Calculated properties

Compound, Symmetry, System, Theory, Remark, Result, measured
SnP2S6, -, "free-standing 2D crystal, biaxial strain ε∥ = +2%", DFT (PBE), -, CBM depth below vacuum 5.12 eV, -
trigonal Ti4Al2CO, P-3m1, -, TPSS, -, N(EF) 0.389 states/eV per atom, -
rhombohedral BiSbO3, R-3, -, r2SCAN meta-GGA, -, unit cell dimension a 6.377 Å; cell length c 13.60 Å; density 7.879 g cm⁻³; mean NN distance 2.101 Å, -
InBAl2N4, P-42m, -, DFT (PBEsol), -, density 4.786 g cm⁻³; mean NN distance 1.770 Å; unit cell dimension a 4.375 Å; cell length c 4.271 Å; mean distance between the boron site and the 4 closest atoms 1.649 Å, -
monoclinic LuInAl2O6, Cm, -, DFT (PBE), -, me* 0.35 m0, -
rhombohedral MgZn4Se5, R3m, -, DFT (PBEsol), -, me* 0.10 m0, -
orthorhombic Cs2Mn3GeP4, C222, -, DFT (PBE), -, magnetic moment per atom 0.54 μ_B/atom, -
rock-salt SnAs, Fm-3m, -, revTPSS, -, mean atomic volume 23.5 Å^3/atom, -
rock-salt NaCl, Fm-3m, -3% uniaxial strain along [111], DFT (PBEsol), -, mean atomic volume 21.6 Å^3/atom, unstrained NaCl (Fm-3m): volume 22.43 Å³/atom (diffraction)
CaYAl8, Cmmm, +1.2% uniaxial strain along [010], DFT (PBE), -, mean atomic volume 20.5 Å^3/atom, -
orthorhombic ScCuSTe, Pmm2, -1% uniaxial deformation along [001], r2SCAN meta-GGA, without LO-TO splitting, highest-frequency Γ mode without LO–TO splitting 376 cm^-1, -
zinc-blende CdSe, F-43m, +0.5% uniaxial strain along [110], PBE0, -, calculated band gap Eg 2.03 eV, "unstrained CdSe (sphalerite, F-43m): band gap 1.7 eV (300 K, direct)"
tetragonal ScSi2TaO8, I-4m2, -, revTPSS, -, calculated band gap Eg 3.63 eV, -
trigonal InScN2, P3m1, -, DFT-LDA, without LO-TO splitting, highest-frequency Γ mode without LO–TO splitting 631 cm^-1, -
tetragonal LaPbAlNbO6, I-4m2, -, r2SCAN+rVV10, doubtful, N(E) within ~0.4 eV of EF 0.386 states/eV per atom, -
MgCdTe2, P3m1, at 8 GPa, DFT (PBEsol), -, mean electronic dielectric constant ε∞ 6.905; long-wavelength index of refraction (isotropic average) 2.628, -